According to DFT (r2SCAN), Pd6GeSi2 (space group P-62m) (uniaxially strained by +1.5% along [11-20]) has a volume of 15 Å3/atom. At the DFT-PBEsol level, wurtzite gallium monophosphide (space group P63mc) (remark: doubtful) shows a low-frequency dielectric constant of 12. When GaP (zincblende, F-43m) is measured, the static permittivity is 11.1 (300 K). According to DFT (r2SCAN), orthorhombic magnesium silicon nitride (-1% isotropic strain within the (010) plane) has a volume of 10 Å3/atom. At the PET-OMat-S (machine-learned potential) level, CuAu-I ordered GaInAs2 (space group P-4m2) (+0.5% biaxial strain in the (001) plane) shows an E_strain of 0.337 meV/atom and a mean biaxial stress (tension positive) of 0.399 GPa. According to DFT-PBEsol, AlBP2 (space group Cm) has an average distance from the P site to its first coordination shell of 1.894 Å. According to DFT-PBE, Mg2TiSiO6 (space group R3) (at p = 9 GPa) has an a-axis lattice constant of 4.899 Å, a lattice parameter c of 13.41 Å, a D_calc of 3.942 g/cc, an average distance from each atom to its closest neighbor of 1.848 Å, a minimum first-shell distance around Ti of 1.880 Å and a maximum first-shell Ti–neighbour separation r_max of 2.052 Å. At the RPBE level, an ultrathin sheet of dibismuth triselenide shows an E_vac − E_CBM of 4.4 eV. According to PBEsol+D3, MgZnO2 (space group P3m1) (-1% isotropic strain within the (0001) plane) has a computed smallest valence-to-conduction band gap at the same k-point of 1.833 eV. In experiments on MgZnO2 (alloy, P63mc), the band gap is 4.5 eV (film). According to DFT-PBEsol, Ga2InN3 (space group P-3m1) has a D_calc of 7.842 g/cc, an average distance from each atom to its closest neighbor of 2.160 Å, an a-axis lattice constant of 3.087 Å, a lattice parameter c of 7.601 Å and a mean bond length between the Ga site and its 6 nearest neighbours of 2.142 Å. According to DFT (LDA), W4S5Se3 (space group P3m1) (-3% equibiaxial strain in (0001), other strain components zero) has a me* of 0.47 m0. At the DFT-PBEsol level, GaAl5P2Sb4 (space group Cm) (+4.5% uniaxial strain along [010]) shows a maximum first-shell Al–neighbour separation r_max of 2.682 Å and an average transverse strain of -1.195 %. According to PBE+D3(BJ), WSTe (space group P-6m2) (at p = 6 GPa) has a volume of 19 Å3/atom.